cubic CoMn (Pm-3m)
functional: PBEsol
remark: without LO-TO splitting
highest phonon wavenumber at q = 0 (without LO–TO splitting): 274 cm⁻¹

PbSe, isolated sheet
functional: PBE
remark: without LO-TO splitting
highest phonon wavenumber at q = 0 (without LO–TO splitting): 168 cm⁻¹

CeS (Fm-3m)
functional: TPSS
remark: without LO-TO splitting
highest phonon wavenumber at q = 0 (without LO–TO splitting): 288 cm⁻¹

trigonal Mg2SSe (P3m1)
functional: PET-OMat-S (machine-learned potential)
remark: without LO-TO splitting
highest phonon wavenumber at q = 0 (without LO–TO splitting): 320 cm⁻¹

sudovikovite (PtSe2)
functional: r²SCAN+rVV10
remark: without LO-TO splitting
highest phonon wavenumber at q = 0 (without LO–TO splitting): 227 cm⁻¹

trigonal GeO8Ti3 (P312), uniaxial [0001] strain of -4.5%, laterally clamped
functional: rigid-ion Morse (force field)
remark: without LO-TO splitting
highest phonon wavenumber at q = 0 (without LO–TO splitting): 1086 cm⁻¹

hexagonal PSc (P63/mmc), in the unit cell of TiP
functional: MACE-MPA-0 (machine-learned potential)
remark: without LO-TO splitting
highest phonon wavenumber at q = 0 (without LO–TO splitting): 478 cm⁻¹

tetragonal Hf2O8SiSn (I-4m2)
functional: LDA
remark: without LO-TO splitting
highest phonon wavenumber at q = 0 (without LO–TO splitting): 963 cm⁻¹

orthorhombic NbTa (Cmmm)
functional: PBEsol
remark: without LO-TO splitting
highest phonon wavenumber at q = 0 (without LO–TO splitting): 167 cm⁻¹

wurtzite AsGa (P63mc)
functional: r2SCAN
remark: without LO-TO splitting
highest phonon wavenumber at q = 0 (without LO–TO splitting): 265 cm⁻¹
expt.: AsGa (P63mc): highest zone-centre phonon 267 cm⁻¹ (nanostructure, Raman scattering at room temperature)

cubic AsO3Pb (Fm-3m)
functional: PBEsol
remark: without LO-TO splitting
highest phonon wavenumber at q = 0 (without LO–TO splitting): 600 cm⁻¹

wurtzite HgTe, +2.4% isotropic strain within the (11-20) plane
functional: Stillinger-Weber (force field)
remark: without LO-TO splitting
highest phonon wavenumber at q = 0 (without LO–TO splitting): 167 cm⁻¹
expt.: HgTe (zinc blende, F-43m): highest zone-centre phonon 116 cm⁻¹ (film, 1.5 K, resonant Raman scattering)

WO3 (Pm-3m), -1.6% uniaxial strain along [001]
functional: LDA
remark: doubtful; without LO-TO splitting
highest phonon wavenumber at q = 0 (without LO–TO splitting): 677 cm⁻¹

Ca3AsSb (Pmm2)
functional: PET-OMAD-S (machine-learned potential)
remark: without LO-TO splitting
highest phonon wavenumber at q = 0 (without LO–TO splitting): 241 cm⁻¹

orthorhombic Br2Pb (Cmce), -0.5% isotropic strain within the (001) plane
functional: rev-vdW-DF2
remark: without LO-TO splitting
highest phonon wavenumber at q = 0 (without LO–TO splitting): 146 cm⁻¹

CuPt-ordered AlAs2Ga, uniaxial strain ∥ [0001]: -1.5%
functional: LDA
remark: without LO-TO splitting
highest phonon wavenumber at q = 0 (without LO–TO splitting): 372 cm⁻¹

ZrRu3C (Pm-3m), at 6 GPa
functional: PBEsol
remark: without LO-TO splitting
highest phonon wavenumber at q = 0 (without LO–TO splitting): 573 cm⁻¹

lonsdaleite (C) (P63/mmc)
functional: PBEsol
remark: without LO-TO splitting
highest phonon wavenumber at q = 0 (without LO–TO splitting): 1310 cm⁻¹
expt.: C (diamond, Fd-3m): highest zone-centre phonon 1332 cm⁻¹ (single crystal, T2g, Raman)

monoclinic N4PbSi2 (P21/m)
functional: GFN1-xTB (tight binding)
remark: without LO-TO splitting
highest phonon wavenumber at q = 0 (without LO–TO splitting): 930 cm⁻¹

tetragonal CdHgSe2 (P-4m2), -3% isotropic strain within the (001) plane
functional: Stillinger-Weber (force field)
remark: without LO-TO splitting
highest phonon wavenumber at q = 0 (without LO–TO splitting): 251 cm⁻¹

rhombohedral CCrNV (R3m)
functional: SevenNet-0 (machine-learned potential)
remark: without LO-TO splitting
highest phonon wavenumber at q = 0 (without LO–TO splitting): 635 cm⁻¹

monoclinic Co3PtSi2V2 (Pm)
functional: PET-OMat-S (machine-learned potential)
remark: without LO-TO splitting
highest phonon wavenumber at q = 0 (without LO–TO splitting): 361 cm⁻¹

hexagonal GaInSSe (P-6m2)
functional: PET-OMAD-S+D3(BJ) (machine-learned potential)
remark: without LO-TO splitting
highest phonon wavenumber at q = 0 (without LO–TO splitting): 324 cm⁻¹

orthorhombic AsGaInSb (Pmm2)
functional: PET-OMat-S (machine-learned potential)
remark: without LO-TO splitting
highest phonon wavenumber at q = 0 (without LO–TO splitting): 210 cm⁻¹

rhombohedral Bi2S3 (R-3m)
functional: PBE+D3(BJ)
remark: without LO-TO splitting
highest phonon wavenumber at q = 0 (without LO–TO splitting): 264 cm⁻¹

cubic AsSc (Fm-3m), in the unit cell of ScP
functional: LDA
remark: without LO-TO splitting
highest phonon wavenumber at q = 0 (without LO–TO splitting): 301 cm⁻¹

L12 LuAl3 (Pm-3m), +1% biaxial strain in the (001) plane
functional: PBEsol
remark: without LO-TO splitting
highest phonon wavenumber at q = 0 (without LO–TO splitting): 284 cm⁻¹

lithium formate monohydrate (LiCH3O3), -1% isotropic strain within the (001) plane
functional: MACE-MPA-0+D3(BJ) (machine-learned potential)
remark: without LO-TO splitting
highest phonon wavenumber at q = 0 (without LO–TO splitting): 3424 cm⁻¹

tetragonal AsIn4P2Sb (P-4m2)
functional: MACE-MPA-0 (machine-learned potential)
remark: without LO-TO splitting
highest phonon wavenumber at q = 0 (without LO–TO splitting): 296 cm⁻¹

hexagonal As2CCa2Sc2 (P-6m2), uniaxial strain ∥ [0001]: +1.2%
functional: PET-MAD-S 1.6 (machine-learned potential)
remark: without LO-TO splitting
highest phonon wavenumber at q = 0 (without LO–TO splitting): 379 cm⁻¹

rutile-type F2Mg
functional: PBE+U
remark: without LO-TO splitting
highest phonon wavenumber at q = 0 (without LO–TO splitting): 493 cm⁻¹
expt.: highest zone-centre phonon 511.2 cm⁻¹ (rutile, single crystal, 300 K, Raman spectroscopy)

monoclinic AgO3S (P21/m)
functional: MACE-MPA-0+D3(BJ) (machine-learned potential)
remark: without LO-TO splitting
highest phonon wavenumber at q = 0 (without LO–TO splitting): 1082 cm⁻¹